Computed values

formula; symmetry; measured; method; remark; result
Ni₃Bi intermetallic; Pm3̄m, #221; -; optPBE-vdW; doubtful: it includes the strain energy of another functional's geometry; formation energy per atom 0.20 eV per atom
DyAsO4; I41/amd; volume = 13.10 Å³/atom (diffraction); PBEsol+U; -; volume per atom 13.1 Å³/atom